DFT results

Formula & Symmetry & Theory & Remark & Result & lab value \\
\hline
orthorhombic-I HfO$_2$ & Pbca & M11 & - & calculated minimum direct band gap 11.98 eV & HfO2 (monoclinic, P21/c): smallest direct gap 5.61 eV (powder, 300 K, diffuse reflectance) \\
Pb$_3$Si$_3$N$_8$ & P$\bar{6}$ & DFT (r2SCAN) & - & G$_{VRH}$ 55.05 GPa; Young's modulus (Voigt–Reuss–Hill average) 140.7 GPa; C$_{11}$ 173.7 GPa; C$_{12}$ 82.21 GPa; C$_{13}$ 35.42 GPa & - \\
Fe$_8$Ta$_3$Mg & R3m & MACE-MPA-0 (machine-learned potential) & without LO-TO splitting & maximum zone-center phonon frequency (no LO-TO splitting) 306 cm^-1 & - \\
NbHf$_2$S$_3$Te$_3$ & P3m1 & SOGGA & doubtful: it includes the strain energy of another functional's geometry & formation energy from the elements -0.99 eV per atom & - \\
TiY$_2$CaP$_4$ & P2/m & hybrid DFT (HSE06) & - & calculated energy gap 0.00 eV & - \\
BaLuTe2Br & P4/mmm & PET-MAD-S 1.6 (machine-learned potential) & - & cell volume per atom 36.2 Å^3/atom & - \\
Al$_2$B$_2$P$_3$As & P3m1 & DFT (r2SCAN) & - & cell volume per atom 16.5 Å^3/atom & - \\
WNb$_5$C$_3$N$_3$ & P3m1 & DFT (PBEsol) & - & DOS within ~0.4 eV of E$_F$ 0.381 states/eV per atom & - \\